Simulation summary

DFT-r2SCAN gives Mg6NiO8 [Fm-3m] a bulk modulus K of 155 GPa. r2SCAN+D3(BJ)-ATM predicts that In4AlPAs4 [I-4m2] has a cell volume per atom of 26.4 Å3/atom. PET-OMAD-S (machine-learned potential) predicts that a (001)-oriented surface of TaCuGe [Pnma] (t_film = 3.7 Å) has a surface formation energy of 1.93 J/m2. AM05 gives Sr_La in BaLaCuSe3 [Pnma] (1-in-8 replacement) (remark: doubtful: it includes the strain energy of another functional's geometry) a substitutional energy of 1.29 eV. DFT-PBEsol gives Zn_Te^× (site 5 of 5) in Mg2Zn4SeTe5 [P3m1] (36-atom simulation cell) (remark: doubtful: the moment doesn't fit the electron count, so bands are partly filled on this k-mesh) a net magnetic moment of the simulation cell (spin only) of 1.127 μ_B and a largest local magnetic moment (spin contribution) of 0.132 μ_B. r2SCAN+D3(BJ) predicts that CaZn4Ge3 [P4/mmm] has a N(E) within ~0.4 eV of E_F of 0.163 states/eV per atom. In the lab, SrCr2As2 (I4/mmm) shows an ordered moment of 1.9 μB (for Cr, give or take 0.1, at 12 K, by neutron diffraction, on a polycrystal). DFT-PBEsol predicts that SrCr2As2 [I4/mmm] (remark: not the ground state) has a N(E) within ~0.4 eV of E_F of 0.880 states/eV per atom, an electron spin polarization in an energy window around E_F of 9.63 % and a largest local magnetic moment (spin contribution) of 1.851 μ_B. DFT-r2SCAN gives Ga4Al2AsSb5 [P3m1] a lattice parameter along the a axis of 8.605 Å and a c-axis lattice parameter of 21.00 Å. DFT-HSE06 predicts that Cd_Al (13-fold site) in Co3CuAl4 [P4/mmm] (1-in-16 replacement) has a N(E) within ~0.4 eV of E_F of 0.218 states/eV per atom. optB86b-vdW predicts that Nb_Cr in C15 TaCr2 (1-in-16 replacement) has a N(E) within ~0.4 eV of E_F of 1.009 states/eV per atom. DFT-r2SCAN gives a (001)-oriented surface of TiTaO4 [P2/c] (t_film = 5.0 Å) a VBM depth below vacuum of 4.19 eV. PET-OMAD-S (machine-learned potential) gives PdCu2Au2 [C2/m] an E_f of -0.08 eV atom⁻¹. DFT-HSE06 gives Mg2Pt3Al [Cmmm] a N(E) within ~0.4 eV of E_F of 0.180 states/eV per atom. DFT-PBEsol gives Pt_Ir (next to 4 Ir, 6 Ta and 2 W) in Ta3WIr4 [Pmmm] (1-in-16 replacement) a N(E) within ~0.4 eV of E_F of 0.633 states/eV per atom. DFT-r2SCAN gives Pd substituting for Ge in GeSb2Te4 [R3m] (1 in 7) (remark: doubtful: it includes the strain energy of another functional's geometry) a substitutional energy of 0.30 eV. rSCAN predicts that K2HfH6 [P-62m] has a directionally averaged hole effective mass (harmonic mean) of 2.465 mₑ.